| crystal | symmetry | method | net moment [μB per atom] | measured |
|---|---|---|---|---|
| CaLa2Ir | No. 160 | DFT (r2SCAN) | 0.00 | - |
| La2Co3Ru | No. 8 | DFT (r2SCAN) | 0.00 | - |
| ThCr4Al8 | I4/mmm | DFT (r2SCAN) | 0.00 | - |
| Fe(SO4)F | No. 2 | r²SCAN+U | 0.00 | - |
| Ti4Pd3Au2 | No. 12 | DFT (r2SCAN) | 0.00 | - |
| Ac2MgVO6 | No. 148 | r²SCAN+U | 0.10 | - |
| U3Fe4Ge4 | No. 71 | DFT (r2SCAN) | 0.21 | - |
| Ca5LaIn3 | No. 193 | DFT (r2SCAN) | 0.14 | - |
| Ag2CuPt2O6 | No. 12 | DFT (r2SCAN) | 0.00 | - |
| La2CuPtO6 | P21/m | DFT (r2SCAN) | 0.00 | - |
| FeNiAl12 | No. 38 | DFT (r2SCAN) | 0.01 | - |
| scheelite-type KRuO4 | - | DFT (r2SCAN) | 0.00 | - |
| Ti8V2Fe | No. 12 | DFT (r2SCAN) | 0.07 | - |
| HfMnAs | No. 11 | DFT (r2SCAN) | 0.26 | - |
| Rb3Sc3CrTe8 | R-3m | r²SCAN+rVV10 | 0.00 | - |
| Y2AuSi2 | No. 12 | DFT (r2SCAN) | 0.12 | - |
| GdPt | No. 62 | DFT (r2SCAN) | 3.65 | net moment = 3.35 μB/atom (at 4.2 K, from the spontaneous magnetisation) |
| RbEu2Br5 | I4/mcm | r²SCAN+rVV10 | 1.75 | - |
| TlTcH2Cl8 | No. 12 | r²SCAN+rVV10 | 0.00 | - |
| K3MoF7 | No. 8 | r²SCAN+U | 0.18 | - |
| KScPuBr6 | No. 163 | r²SCAN+rVV10 | 0.67 | - |
| TiCr2B2 | No. 139 | DFT (r2SCAN) | 0.00 | - |
| V2MoAu | No. 123 | DFT (r2SCAN) | 0.00 | - |
| Sc2Fe3Al | No. 194 | DFT (r2SCAN) | 0.00 | - |